α-cristobalite SiO2 (P41212), +2.25% shear strain between [001] and [100]
functional: DFT (PBEsol)
harmonic average of the effective mass of holes over crystal directions: 1.813 m_0
strain energy: 1.660 meV per atom
σ_shear: 1.607 GPa

Ba2Ni3O5 (Cmmm)
functional: DFT (PBEsol)
magnetic moment: 0.1 μB/atom

Ti4CoNiAl5 (Pm), -1% biaxial strain in the (010) plane
functional: EAM (force field)
remark: doubtful: it relaxed to a cell whose proportions differ from the given one's by over 8%
average volume per atom: 16 Å³/atom

Y3Ga2SiGe (Cm)
functional: HSE06 hybrid DFT
remark: without LO-TO splitting
ω_max(Γ): 331 cm⁻¹

Ti4TaC5 (I4/m)
functional: HSE06 hybrid DFT
second-order elastic constant C33: 601.2 GPa
second-order elastic constant C44: 219.9 GPa
VRH Poisson's ratio: 0.196
longitudinal acoustic velocity (polycrystalline average): 9.162 km/s
transverse wave speed c_T in a polycrystalline solid: 5.634 km/s
elastic-constant Debye temperature T_D: 853.6 K

C4H4Cl2 (P-1)
functional: rSCAN
calculated lowest direct bandgap: 3.099 eV

C2H6Zn (P2_1/c)
functional: CHGNet 0.3.0+D3(BJ) (machine-learned potential)
average volume per atom: 9 Å³/atom
experiment: volume = 10.61 Å³/atom (150 K, diffraction)

CrPt4 (P-1), -3.6% biaxial strain in the (100) plane
functional: MACE-MPA-0 (machine-learned potential)
strain energy: 41.21 meV per atom
average in-plane normal stress (+ tensile, − compressive): -12.52 GPa